Calculated properties

1. K2SCl6 (C2/m), Bi substituting for S, 1 in 4: CAM-B3LYP (remark: doubtful) computed widest gap near the Fermi level 3.409 eV
2. Sr2InTaO6 (C2/m), oxygen-site selenium (3-fold site), 1 of 24 replaced: GW (G0W0 from r2SCAN) computed widest gap near the Fermi level 4.979 eV, computed gap between filled and empty levels 4.979 eV [measured: undoped Sr2InTaO6 (P21/c): band gap 3.84 eV (powder, diffuse reflectance)]